Computed values

compound & symmetry & case & functional & remark & result & experiment \\
\hline
CBr3F & Pnma & - & DFT-LDA & without LO-TO splitting & highest Γ-point phonon frequency 1034 cm⁻¹ & - \\
Hf$_{2}$ZrTiO$_{8}$ & C2/m & - & GAM & - & calculated minimum direct energy gap 2.477 eV & - \\
CaBeAsH & P3m1 & - & GGA-PBEsol & - & volume 14.1 Å3/atom & - \\
As$_{4}$Se$_{3}$ & R$\bar{3}$m & - & MS0 & doubtful: it includes the strain energy of another functional's geometry & formation enthalpy -0.04 eV/atom & - \\
Al2SeS & P-3m1 & - & DFT-LDA & - & volume 22.4 Å3/atom & - \\
WRhPd6 & P4/mmm & - & PBEsol+DMFT & - & maximum long-time d-shell magnetic moment in the paramagnetic phase 0.413 μ_B; instantaneous d-shell moment (maximum over sites) 1.233 μ_B; quasiparticle mass renormalization 1.275 & - \\
LiAg$_{2}$TaSe$_{4}$ & I$\bar{4}$ & -4.5% uniaxial strain along [100] & r²SCAN & - & calculated minimum direct energy gap 1.845 eV & - \\
TiRu$_{2}$MoN$_{4}$ & P$\bar{3}$m1 & at 12 GPa & BLYP & - & density of states within about 0.2 eV of the Fermi energy 0.780 states/eV per atom & - \\
Mg$_{4}$In$_{3}$Ge & P4/mmm & - & PET-OMat-S (machine-learned potential) & without LO-TO splitting & highest Γ-point phonon frequency 190 cm⁻¹ & - \\
Sn$_{3}$S$_{2}$SeTe$_{3}$ & R3 & - & r²SCAN & - & reflectivity at 589 nm 36.46 %; refractive index at 589 nm 3.352; extinction coefficient at 589 nm 1.470; refractive index at 193 nm 1.240; extinction coefficient at 193 nm 2.413 & - \\
Rb$_{2}$KNb$_{3}$O$_{9}$ & P3m1 & at 12 GPa & HSE & - & lattice constant a 5.579 angstrom; c 6.847 angstrom; mass per unit volume 5.692 g cm⁻³; mean NN distance 2.060 angstrom; minimum first-shell distance around Nb 1.888 angstrom; distance from Nb to its farthest first-shell neighbor 1.893 angstrom & - \\
LaCuSe$_{2}$ & P6$_{3}$/mmc & - & TASK & - & median photon energy of the optical transitions 6.566 eV & - \\
LaCr$_{2}$AlO$_{6}$ & R3 & - & GGA-PBEsol & not the ground state & lowest optical phonon frequency at Γ (imaginary shown as negative) 116.5 cm⁻¹ & - \\
ScBiO$_{3}$ & Cc & - & MACE-MPA-0+D3(BJ) (machine-learned potential) & - & volume 13.8 Å3/atom & ScBiO3 (C2): volume 13.73 Å³/atom (diffraction) \\
C$_{12}$H$_{8}$N$_{2}$O$_{4}$ & P$\bar{1}$ & - & HSE06+D3(BJ) & - & formation enthalpy -0.32 eV/atom & - \\
AsN2F5 & Immm & - & evGW@r²SCAN & - & calculated band gap 11.47 eV & - \\